Calculated properties

Task: estimate the DFT (PBEsol) result for a Si substitutional on Al (site 2 of 2) in InGaAl2O6 (space group R3, #146) (1-in-8 replacement).
Answer: lattice constant a 5.050 Å, lattice constant c 13.43 Å, mean distance from the doped site to its 6 nearest neighbours 1.837 Å and change in volume per atom 0.663 %

Q: What does r2SCAN+D3(BJ) give for the (100) surface of HfZrO4 (space group Pmmn) (5.4 Å film)?
A: The computed band gap is 3.05 eV.

Q: What does r2SCAN meta-GGA give for a neutral vacancy on the Hf sublattice in CdHfO3 (cadmium hafnate) (space group R3c, #161) (70 atoms/cell)?
A: The net spin moment of the cell is 4 μB and the largest spin moment on one atom is 0.492 μB.

Task: estimate the MACE-MPA-0+D3(BJ) (machine-learned potential) result for Ba2HfPbO6 (space group P4/mmm).
Answer: volume 15.3 Å³/atom

Q: What does DFT (PBEsol) give for Pb substituting for Ti in HfTiN2 (space group P4/mmm) (1 in 8)?
A: The lattice constant a is 3.134 Å, the lattice constant c is 4.425 Å, the mean distance from the doped site to its 6 nearest neighbours is 2.388 Å and the change in volume per atom is 4.043 %.

Q: What does DFT (PBEsol) give for Li4C2SO5 (space group C2, #5)?
A: The volume is 10.9 Å³/atom.

Task: estimate the DFT (PBE) result for a neutral P vacancy in Mg2Ni3P (space group R-3m) (24-atom cell).
Answer: mean outward shift of the defect site's first shell of neighbours 0.049 Å and largest shift of a host atom 0.086 Å

Q: What does mBJ give for a neutral vacancy on the Ti sublattice in Mg2TiSiO6 (space group R3, #146) (40 atoms/cell)?
A: The computed gap between filled and empty levels is 0.000 eV.

Q: What does DFT (PBEsol) give for a 2D sheet of TaWS2Se2 (space group Pm, #6) (1 monolayer) (remark: doubtful)?
A: The work function is 5.52 eV.

Q: What does PET-OMat-S (machine-learned potential) give for a neutral vacancy on the Al sublattice (site 2 of 4) in Al4HfZrC5 (space group R3m, #160) (33-atom simulation cell, with respect to the elemental phases)?
A: The formation energy is 5.94 eV.

Q: What does r2SCAN meta-GGA give for a Cl substitutional on O (next to 4 Ti) in Hf3Ti3N4O6 (space group Amm2, #38) (with 8.33% chlorine)?
A: The net spin moment of the cell is 1 μB and the largest spin moment on one atom is 0.424 μB.

Task: estimate the DFT (PBE) result for YSc2N3 (space group P-3m1, #164).
Answer: density of states within about 0.4 eV of the Fermi level 0.038 states/eV per atom

Q: What does DFT-LDA give for the Ta2NbN3 (010) surface (space group Ima2, #46) (4.5 Å thin film)?
A: The work function is 4.63 eV.

Q: What does DFT (PBEsol) give for the Al4P2AsSb (11-20) surface (space group R3m, #160) (4.0 Å thin film)?
A: The surface energy is 0.62 J/m2.

Task: estimate the rev-vdW-DF2 result for a neutral Re-on-S antisite (site 3 of 4) in NbW2ReS8 (space group Pmm2) (24-atom cell).
Answer: net spin moment of the cell 1.007 μB and largest spin moment on one atom 0.694 μB

Q: What does DFT-LDA give for Al substituting for Pb in PbSi5 (space group P3m1) (1 in 4) (remark: doubtful: it includes the strain energy of another functional's geometry)?
A: The substitution energy is -1.02 eV.

Q: What does r2SCAN meta-GGA give for Se substituting for Cl in Rb2ClI (space group P4/mmm) (1 in 8)?
A: The net spin moment of the cell is 1 μB and the largest spin moment on one atom is 0.472 μB.

Q: What does DFT (PBE) give for BaSrCa2F8 (space group P2/m)?
A: The bulk modulus is 75 GPa.

Task: estimate the DFT (PBEsol) result for the Hf2ZrCN (11-20) surface (space group R3m, #160) (8.1 Å thin film).
Answer: work function 3.43 eV

Task: estimate the r2SCAN meta-GGA result for rock-salt lanthanum arsenide.
Answer: volume 29.8 Å³/atom
Measurements on it find a volume of 29.09 Å³/atom (diffraction).

Q: What does r2SCAN meta-GGA give for the Heusler VMn2Al (110) surface (space group Fm-3m, #225) (4.1 Å thin film) (remark: doubtful)?
A: The net magnetic moment is 1.00 μB/atom.

Task: estimate the DFT (PBEsol) result for the face-centered cubic aluminum (311) surface (3.6 Å thin film).
Answer: mean distance to the nearest neighbour 2.774 Å, distance between the film's outermost nuclei 2.458 Å and shortest distance between two atoms 2.774 Å

Task: estimate the rSCAN result for Cs2TeCl6 (cesium tellurium chloride) (space group Fm-3m, #225).
Answer: computed band gap 2.62 eV
In experiments on it, the optical gap is 2.51 eV (powder, optical absorption edge).

Task: estimate the DFT (PBEsol) result for HfTa2Nb4N7 (space group C2/m).
Answer: density of states within about 0.4 eV of the Fermi level 0.379 states/eV per atom